## (100)-oriented Pd5AlGe surface [P4/mmm]
r2SCAN meta-GGA results
remark: on (100), with the saddle 0.32 eV below the gas
E_a(H2S(g) dissociative adsorption, r2SCAN): 0.00 eV

## cubic yttrium sesquioxide [Ia-3], no spin
r2SCAN meta-GGA results
average volume per atom: 14.9 Å^3/atom
lab value: Y2O3 (Ia-3): volume = 14.91 Å³/atom (diffraction)